Calculated properties

Al₂Y₃Zn₃ (Cmcm, orthorhombic) was studied in DFT-r2SCAN, where its volume per atom equals 21.2 Å³ per atom.

Within DFT-r2SCAN, Al₅CuLaPd (Imm2, orthorhombic) is found to have a volume per atom of 18.1 Å³ per atom.

CoSc₂Zn (Fm-3m, cubic) was studied in DFT-r2SCAN, where its volume per atom equals 17.1 Å³ per atom.

Within r²SCAN+U, CoO₆PdSr₂ (P-1, triclinic) is found to have a volume per atom of 12.3 Å³ per atom.

Within DFT-r2SCAN, Ag₆Mg₆Sr (Immm, orthorhombic) is found to have a volume per atom of 20.6 Å³ per atom.

AsMnRb (P4/nmm, tetragonal) was studied in r²SCAN+rVV10, where its volume per atom equals 26.0 Å³ per atom. In experiments on AsMnRb (P4/nmm), the volume is 26.02 Å³/atom (diffraction).

Within DFT-r2SCAN, Ba2Ga5Al3 (Ibam) is found to have a volume per atom of 22.7 Å³ per atom.

Ca₂KO₆Pu (R3, rhombohedral) was studied in r²SCAN+U, where its volume per atom equals 15.7 Å³ per atom.